Measurements on Si0.5Ge0.5 (diamond-type random alloy, Fd-3m) find a highest zone-centre phonon of 490 cm⁻¹ (film, 300 K, Raman scattering). According to MACE-MPA-0 (machine-learned potential), SiGe [R-3m] (-1.5% biaxial strain in the (11-20) plane) (remark: without LO-TO splitting) has a highest-frequency Γ mode without LO–TO splitting of 421 cm-1.